A nanosheet of paraguanajuatite (Bi₂Se₃) (thickness of 2 layers) was studied in PBE0@PBE, where its ionization energy equals 6.05 eV.
Within DFT-LDA, the baddeleyite-type TiO₂(0 0 1) surface (10.0 Å thick film) is found to have an ionization energy of 7.94 eV. In the lab, TiO2 (P42/mnm) shows an ionisation energy of 7.36 eV (single crystal, (001) face, photoelectron spectroscopy).
A film with its surfaces parallel to the (11-20) planes of ordered Cd₀.₅Zn₀.₅O (thickness: approx. 8 Å, indexing: ordered cell) was studied in DFT (PBEsol), where its ionization energy equals 5.79 eV.
The (110) surface of InN in F-43m (5.4 Å film) was studied in r2SCAN meta-GGA, where its ionization energy equals 5.27 eV.
Within DFT (PBEsol), the zinc blende AlAs(1 1 0) surface (18.1 Å thick film) is found to have an ionization energy of 5.35 eV. As measured, AlAs (F-43m) has an ionisation energy of 6 eV.
Within DFT (PBEsol), the ordered CuIn₀.₅Al₀.₅O₂(0 1 0) surface in C2/m (6.1 Å thick film) is found to have an ionization energy of 4.79 eV.
Within WC, the ordered Sn₀.₂₅Si₀.₂₅Ge₀.₅(11-20) surface in R3m (6.2 Å slab, dangling bonds saturated with H) is found to have an ionization energy of 4.65 eV.
A nanosheet of CdCl₂ was studied in PBE+D3(BJ), where its ionization energy equals 7.99 eV.
A nanosheet of BiSbSeTe₂ was studied in HSE06 hybrid DFT (remark: doubtful), where its ionization energy equals 5.37 eV.
the rutile-type SiO₂(1 0 0) surface (6.4 Å thick film) was studied in DFT (PBE), where its ionization energy equals 8.71 eV. Measurements on SiO2 (amorphous) find an ionisation energy of 9.4 eV.
Within DFT-LDA, the (100) surface of In2SeS in Pmn21 (4.1 Å film) is found to have an ionization energy of 5.72 eV.
Within DFT (PBEsol), the ordered Hf₀.₅Ti₀.₅O₂(0 0 1) surface in C2/m (7.2 Å thick film) is found to have an ionization energy of 6.20 eV.